r²SCAN+U run on GeV2MoO10 (space group P-1, #2) finished: volume = 14.7 Å3/atom
r²SCAN+U run on perovskite YTiO3 (space group Pnma) finished: total magnetic moment per atom = 0.20 μB per atom; vs experiment: saturation moment per atom = 0.168 μB (orthorhombic GdFeO3-type perovskite, single crystal, 5 K, SQUID magnetometry)
HSEsol run on Mg13Cd7Zn14SnSe35 (space group P1) finished: formation enthalpy = -1.00 eV per atom
DFT-r2SCAN run on Zn8Be24PdTe31 (space group R3m, #160) finished: volume = 23.8 Å3/atom
the study of adsorption in HSE06 (starting from r²SCAN+rVV10's structures) run on Li2PaBr6 (space group P-31m, #162), (0001) facet, slab: large finished: ΔE_ads(CO) at the HSE06 level = -0.04 eV
r²SCAN+U+rVV10 run on MnH4P2O6 (space group C2/c, #15), (100) facet finished: ionisation energy = 6.40 eV
DFT-r2SCAN run on YAu3 (space group Cmcm) finished: total magnetic moment per atom = 0.00 μB per atom
DFT-HSE06 run on CsAgPH (space group Pnma) finished: calculated E_g^dir = 2.82 eV